Calculated properties

Crystal & Symmetry & Case & lab value & Theory & Remark & Result \\
\hline
monoclinic gold indium gallium oxide (Au2InGaO4) & C2/m & -2% [001] uniaxial strain & - & r²SCAN & - & elastic strain energy 2.908 meV/atom; uniaxial stress (tension positive) -3.486 GPa \\
monoclinic InGaNAs & Pm & (001) in-plane biaxial strain of -0.5% & - & MACE-MPA-0 (machine-learned potential) & - & elastic strain energy 0.365 meV/atom; mean in-plane normal stress in the tension-positive convention -0.601 GPa \\
rhombohedral lithium hafnium molybdenum oxide (Li2HfMoO6) & R3 & - & - & PBE & - & calculated Eg (direct) 2.574 eV \\
cubic CsKTeCl6 & F-43m & - & - & PBE & - & cell length a 10.56 Å; D_calc 2.888 g/cm^3; mean nearest-neighbour distance 2.822 Å; shortest Cl–X distance (X in the first shell) 2.562 Å; longest Cl–neighbour distance in the first coordination sphere 2.562 Å \\
orthorhombic BaSrF2Cl2 & Imma & +1% [010] uniaxial strain & - & PBE & - & cell length a 6.073 Å; b 6.184 Å; c lattice constant 14.29 Å; D_calc 4.131 g/cm^3; mean nearest-neighbour distance 2.765 Å; shortest Ba–X distance (X in the first shell) 2.681 Å \\
tetragonal HfTiSnSiO8 & I-4m2 & external pressure of 12 GPa & - & r²SCAN & - & average volume per atom 11 Å³ per atom \\
NbMnSi & P-62m & - & - & PBE & - & total magnetic moment per atom 0.2 μ_B/atom \\
orthorhombic Ti-Ta-Mo compound TiTaMo4 & Amm2 & +0.8% [001] uniaxial strain & - & PBE & - & longest Ti–neighbour distance in the first coordination sphere 3.213 Å; average transverse strain -0.263 % \\
CsCl-type PdIn & - & - & - & PBE & - & elastic stiffness constant C44 45.08 GPa; VRH Poisson's ratio 0.386; polycrystalline longitudinal elastic wave velocity vl 3.858 km s⁻¹; transverse wave speed cT in a polycrystalline solid 1.661 km s⁻¹; Debye temperature from elastic constants 213.3 K \\
trigonal ordered W0.5Mo0.5N & P3m1 & +1.2% [11-20] uniaxial strain & - & PBEsol & - & average transverse strain -0.293 % \\
CdZnO2 & P4/mmm & on the lattice of MgZnO2 & - & PBE & doubtful & N(E) within ~0.2 eV of EF 0.024 states/eV per atom \\
TaNb3CO3 & R3m & on the lattice of TaNb3CN3 & - & PBEsol & - & N(E) within ~0.2 eV of EF 0.553 states/eV per atom \\
orthorhombic ordered Ga0.75Al0.25P & Amm2 & external pressure of 4.5 GPa & - & PBEsol & - & harmonic mean of the directional hole effective masses 0.250 mₑ \\
trigonal bismuth selenide (Bi2Se) & P-3m1 & - & - & r2SCAN+D3(BJ) & - & calculated Eg 0.0 eV \\
trigonal tantalum tungsten molybdenum nitride (TaW2Mo3N6) & P3m1 & (11-20) in-plane biaxial strain of -0.75% & - & PBEsol & - & cell length a 2.945 Å; c lattice constant 18.57 Å; D_calc 10.86 g/cm^3; mean nearest-neighbour distance 1.961 Å; shortest Mo–X distance (X in the first shell) 1.942 Å; longest Mo–neighbour distance in the first coordination sphere 2.050 Å \\
monoclinic Ta-W-Mo compound TaW5Mo2 & Pm & - & - & PBEsol & - & cell length a 2.742 Å; b 4.465 Å; c lattice constant 10.36 Å; D_calc 16.98 g/cm^3; mean nearest-neighbour distance 2.715 Å; ∠(a, c) of the conventional cell 94.93 degrees \\
monoclinic manganese zinc sulfide (MnZnS2) & Cm & - & - & HSE06 & - & calculated Eg 3.2 eV \\
hcp elemental lithium & - & +2% [11-20] uniaxial strain & - & PBE & without LO-TO splitting & highest phonon wavenumber at q = 0 (without LO–TO splitting) 303 cm-1 \\
monoclinic lanthanum yttrium lutetium oxide (La2YLuO6) & Pm & - & - & MACE-MPA-0 (machine-learned potential) & - & heat of formation -3.6 eV/atom \\
rhombohedral scandium lead tin oxide (Sc2PbSnO6) & R-3 & - & - & HSEsol & - & calculated Eg 4.4 eV \\
tetragonal ordered Hf0.25Zr0.75O2 & P-4m2 & (001) in-plane biaxial strain of -0.8% & - & PW91 & - & calculated Eg (direct) 4.063 eV \\
tetragonal InBN2 & P-4m2 & - & - & PET-OMat-S (machine-learned potential) & - & average volume per atom 10 Å³ per atom \\
hexagonal zinc monosulfide & - & - & volume = 19.81 Å³/atom (diffraction) & Stillinger-Weber (force field) & - & average volume per atom 20 Å³ per atom \\
rhombohedral scandium indium aluminum oxide (ScIn2AlO6) & R3 & (0001) biaxial strain, ε∥ = +2.4%, ε⊥ = 0 & - & MACE-MPA-0+D3(BJ) (machine-learned potential) & - & elastic strain energy 17.71 meV/atom; mean in-plane normal stress in the tension-positive convention 9.771 GPa \\
Si7Ge & P-43m & +2.4% biaxial strain in the (001) plane, other dimensions held & - & PBEsol & doubtful: the gap is so narrow that the bands may be inverted & harmonic mean of the directional hole effective masses 0.197 mₑ \\
rhombohedral beryllium mercury magnesium telluride (BeHg2Mg2Te5) & R3m & - & - & PBEsol+D3(BJ) & - & calculated Eg 0.8 eV \\
orthorhombic Ge2SbS2I3 & Cmcm & - & - & HSE06@PBE & - & calculated Eg 1.4 eV \\
orthorhombic InGaSeTe & Ima2 & - & - & HSE06 & - & calculated Eg (direct) 0.930 eV \\
orthorhombic scandium gallium aluminum nitride (Sc2GaAlN4) & Imm2 & +1.5% [010] uniaxial strain & - & r²SCAN & - & harmonic mean of the directional hole effective masses 0.362 mₑ \\
wurtzite GaSb & P63mc & - & - & PET-OMat-S (machine-learned potential) & - & softest optical mode frequency at q = 0 (negative if unstable) 39.82 cm-1 \\
orthorhombic ordered TiSi0.75Ge0.25 & Fmmm & - & - & r²SCAN & - & N(E) within ~0.2 eV of EF 0.559 states/eV per atom \\
monoclinic yttrium scandium aluminum nitride (YScAlN3) & P2/c & - & - & PBEsol & - & calculated Eg 0.3 eV \\